DFT results

Compound  Space group  System  Functional  Volume [Å³/atom]  experimental value
Y₂CH₂  P3̄m1  -  r2SCAN meta-GGA  14  volume 13.88 Å³/atom (diffraction)
Mg₄PbBi  P4/mmm  -  r2SCAN meta-GGA  28  -
Eu2SiO4  P21  -  r2SCAN meta-GGA  15  Eu2SiO4 (Pnma): volume 14.10 Å³/atom (diffraction)
RbScO₂  P3̄m1  -  HSE06 hybrid DFT  15  RbScO2 (P63/mmc): volume 14.63 Å³/atom (diffraction)
Co₃CrO₅(OH)₃  Pm  -  r2SCAN meta-GGA  7  -
MnPdAs  P4/nmm  -  r2SCAN meta-GGA  16  -
CsNpO₄  P2₁/c  -  r2SCAN meta-GGA  19  -
Sc₈C₃N₂H₄Cl₂  P2/m  without spin polarization  r2SCAN+rVV10  13  -